Calculated properties

| compound | space group | theory | K_0 [GPa] | observed |
|---|---|---|---|---|
| GeNiO6Te | P42nm, no. 102 | r²SCAN+U | 212 | - |
| Ir2Sc3 | I4/mmm, no. 139 | DFT (r2SCAN) | 100 | - |
| Cl2PtTe | P-1, no. 2 | r²SCAN+rVV10 | 28 | - |
| AgCoZr4 | P4/mmm, no. 123 | DFT (r2SCAN) | 111 | - |
| Nd2(CN2)3 | C2/m | r²SCAN+rVV10 | 102 | - |
| Bi4GeS4 | P-3m1 | r²SCAN+D4 | 34 | - |
| magnesium indium sulfide (MgIn2S4) | P4122, no. 91 | r²SCAN+rVV10 | 77 | - |
| AcCuMg2 | Cmcm, no. 63 | DFT (r2SCAN) | 44 | - |
| KO2Sn | P21/c, no. 14 | r²SCAN+rVV10 | 27 | - |
| ordered Mg0.5Hg0.5GeP2 | I-4, no. 82 | DFT (r2SCAN) | 73 | - |
| Al2Cu4Li3 | P-3m1, no. 164 | DFT (r2SCAN) | 80 | - |
| lithium chromium pyrophosphate (LiCrP2O7) | P21, no. 4 | r²SCAN+U | 77 | - |
| 2H-cuprous aluminate | P63/mmc, no. 194 | DFT (r2SCAN) | 188 | CuAlO2 (R-3m): bulk modulus 200 GPa (high-pressure X-ray diffraction) |
| Fe5Ga2Si | I4/mmm, no. 139 | DFT (r2SCAN) | 155 | - |
| LuPt5 | Cmmm, no. 65 | DFT (r2SCAN) | 218 | - |
| α-beryllium sulfate | - | r²SCAN+rVV10 | 39 | - |
| IO3 | P-1 | r²SCAN+D4 | 45 | - |
| BaNi4O8 | R-3m, no. 166 | r²SCAN+U | 98 | - |
| Pt2ScSi | Cmcm, no. 63 | DFT (r2SCAN) | 189 | - |
| monoclinic silver carbonate | - | r²SCAN+rVV10 | 75 | - |
| ReSc2Si2 | C2/m, no. 12 | DFT (r2SCAN) | 128 | - |
| Cu2CdSnS4 | Pmn21 | r²SCAN+rVV10 | 75 | - |
| Bi2Mg2Sr | P-3m1, no. 164 | r²SCAN+rVV10 | 38 | - |
| Cu2TcBr6 | R-3 | DFT (r2SCAN) | 14 | - |
| B3V2 | Cmcm, no. 63 | DFT (r2SCAN) | 294 | - |
| AgIn3Mg6 | P21/m, no. 11 | r²SCAN+rVV10 | 49 | - |
| Pd2Sc2Tl | Cmmm, no. 65 | DFT (r2SCAN) | 90 | - |
| O3RhSr2 | Immm, no. 71 | DFT (r2SCAN) | 116 | - |
| Ca3LaNi2 | C2/m, no. 12 | DFT (r2SCAN) | 26 | - |
| In3MgSc4 | I4/mmm, no. 139 | r²SCAN+rVV10 | 70 | - |
| Co3Ni | Pm-3m | DFT (r2SCAN) | 214 | - |
| Lu2MnO6Ti | P21/c, no. 14 | r²SCAN+U | 174 | - |